C11H15AuCl2N2O2 (P1): calculated and measured properties

Volume. Calculations give 9.87 Å³/atom with r2SCAN+D3(BJ) and 9.979 Å³/atom with r2SCAN+D3(BJ)-ATM. Measurements give 10.55 Å³/atom (296 K, diffraction).